formula, symmetry, system, theory, result, observed
SrGaSiH, P3m1, -, DFT-PBE, crystal density 4.076 g cm⁻³; average nearest-neighbor distance 2.122 Å; unit-cell parameter a 4.192 Å; c-axis lattice parameter 4.992 Å; mean bond length between the Si site and its 3 nearest neighbours 2.476 Å, "a = 4.188, c = 5.003 Å (diffraction)"
SnGe7, Cm, +6.75% [010]/[100] shear strain, PW91, density of electronic states g(E) within roughly 0.2 eV on either side of the Fermi level 0.057 states/eV per atom, -